Simulation summary

With PET-OMat-S (machine-learned potential), we obtain for Pd4NiRh in #38 a B0 of 171 GPa.

Calculations on Al2Mn in #123 with PBEsol yield a B0 of 109 GPa.

Calculations on Pd3Sb2Sn3 in #166 with PET-OMAD-S (machine-learned potential) yield a B0 of 83 GPa.

With SevenNet-l3i5 (machine-learned potential), we obtain for TaIrO4 in #13 a B0 of 246 GPa.

Calculations on AgHF2 in #194 with PBEsol yield a B0 of 45 GPa.

With SG4, we obtain for Ir7Pb in Fm-3m a B0 of 330 GPa.

With PBEsol, we obtain for PdLi2Sr in #63 a B0 of 28 GPa.

Calculations on Nb8Cr in I4/mmm with GFN1-xTB (tight binding) yield a B0 of 107 GPa.

Calculations on CaAg2SiSSe3 in #8 with r2SCAN yield a B0 of 40 GPa.

With r2SCAN, we obtain for LiK2P in #63 a B0 of 20 GPa.

Calculations on Cu6Co in #148 with PBEsol yield a B0 of 173 GPa.

With r2SCAN, we obtain for AlTiMg2 in #123 a B0 of 75 GPa.

Calculations on Na2PdI6 in R-3 with PET-MAD-S 1.6+D3(BJ) (machine-learned potential) yield a B0 of 17 GPa.

Calculations on CuCd5 in #65 with PET-OMAD-S (machine-learned potential) yield a B0 of 69 GPa.

Calculations on GaCo3Fe2 in #164 with MACE-MPA-0 (machine-learned potential) yield a B0 of 206 GPa.

With r2SCAN, we obtain for PdSi in #12 (on the lattice of NiSi) a B0 of 455 GPa.

With PBEsol, we obtain for Zn4ScHf in #186 a B0 of 108 GPa.

Calculations on Al2Ru2La2C in #12 with PET-OMat-S (machine-learned potential) yield a B0 of 81 GPa.

Calculations on Ti5Mo6Cu in Immm with EAM (force field) yield a B0 of 172 GPa.

Calculations on HfTiAsSb in P63mc with PET-MAD-S 1.6 (machine-learned potential) yield a B0 of 97 GPa.

Calculations on In3GaAl2PN5 in Cm with PET-MAD-S 1.6 (machine-learned potential) yield a B0 of 141 GPa.

Calculations on Ag2TiN2 in P-3m1 with r2SCAN yield a B0 of 158 GPa.

Calculations on Pd2VZrSi4 in #47 with PET-OMAD-S (machine-learned potential) yield a B0 of 161 GPa.

With r2SCAN, we obtain for WHgO4 in #88 (remark: doubtful: the cell is unstable against strain in DFT) a B0 of 100 GPa. In the lab, WHgO4 (C2/c) shows a bulk modulus of 72.7 GPa (powder, high-pressure X-ray diffraction to 16 GPa).

Calculations on In3Zn3Ag2 in #155 (on the lattice of Ag2Zn3Al3) with PBEsol yield a B0 of 176 GPa.

With PET-OMat-S (machine-learned potential), we obtain for Al5NAs2P2 in #160 a B0 of 82 GPa.

Calculations on Al3In3As2Sb4 in #156 with PET-OMAD-S (machine-learned potential) yield a B0 of 49 GPa.

Calculations on Al3Ni2Mn in #123 with SevenNet-l3i5 (machine-learned potential) (remark: not the ground state) yield a B0 of 173 GPa.

Calculations on WZr2Ge6 in #21 with PET-OMat-S (machine-learned potential) yield a B0 of 125 GPa.

Calculations on La2HfSn2 in Immm with SevenNet-l3i5 (machine-learned potential) yield a B0 of 54 GPa.

Calculations on Ir2PdTa3 in #123 with MACE-MPA-0 (machine-learned potential) yield a B0 of 247 GPa.

With PET-OMat-S (machine-learned potential), we obtain for La4AsTe3 in #166 a B0 of 55 GPa.